First-principles data

We ran r²SCAN on NbTi5C2N2 [C2] (+2% biaxial strain in the (001) plane) and found that its DOS within ~0.2 eV of E_F is 0.598 states/eV per atom, its energy relative to the unstrained structure is 13.18 meV atom⁻¹ and its half-trace of the in-plane stress tensor (compression negative) is 8.904 GPa. We ran WC on As1 I1 Ni1 Pt1 [P3m1, trigonal] and found that its DOS within ~0.2 eV of E_F is 0.622 states/eV per atom and its mean Fermi velocity ⟨v_F⟩ is 3.401 10⁵ m/s. We ran WC on Heusler LiAg2Sn [Fm-3m] and found that its DOS within ~0.2 eV of E_F is 0.228 states/eV per atom and its mean Fermi velocity ⟨v_F⟩ is 12.13 10⁵ m/s. When C1 Fe4 Sn1 Ti2 [P4/mmm, tetragonal] is calculated with PBEsol (remark: doubtful), the DOS within ~0.2 eV of E_F is 0.360 states/eV per atom. We ran PBE on Mo2 Rh3 [P3̄m1, trigonal] (at 20 GPa) and found that its DOS within ~0.2 eV of E_F is 1.182 states/eV per atom. We ran PBE on Ni4 Pd3 Si1 [Pm, monoclinic] (spins alternating (010) planes) and found that its DOS within ~0.2 eV of E_F is 1.304 states/eV per atom and its highest spin magnetic moment among all atomic sites is 0.000 μB. We ran PBE on orthorhombic MnP [Pnma] (-1.5% uniaxial strain along [010]) and found that its DOS within ~0.2 eV of E_F is 0.558 states/eV per atom, its spin polarization around the Fermi energy is -44.93 %, its highest spin magnetic moment among all atomic sites is 1.442 μB, its energy relative to the unstrained structure is 1.622 meV atom⁻¹ and its applied uniaxial stress (σ > 0 for tension) is -2.515 GPa. In experiments on unstrained MnP (Pnma), the ordered moment is 1.29 μB (for Mn). When Ag6 Au1 In1 [P4/mmm, tetragonal] is calculated with PBE, the DOS within ~0.2 eV of E_F is 0.269 states/eV per atom. When an atomically thin sheet of tantalum disulfide (-1.6% biaxial strain in its plane) is calculated with LDA, the DOS within ~0.2 eV of E_F is 0.688 states/eV per atom. We ran revPBE on Mo1 Ru9 [P6̄m2, hexagonal] (-1.5% biaxial strain in the (0001) plane) and found that its DOS within ~0.2 eV of E_F is 0.851 states/eV per atom. We ran PBEsol on Mn1 S3 Sr1 [P6₃mc, hexagonal] (remark: doubtful) and found that its DOS within ~0.2 eV of E_F is 0.200 states/eV per atom and its spin polarization around the Fermi energy is -24.55 %. When WSiC2 [P3m1] (+2.4% biaxial strain in the (10-10) plane, other dimensions held) is calculated with PBE, the DOS within ~0.2 eV of E_F is 0.369 states/eV per atom, the energy relative to the unstrained structure is 22.68 meV atom⁻¹ and the half-trace of the in-plane stress tensor (compression negative) is 12.38 GPa.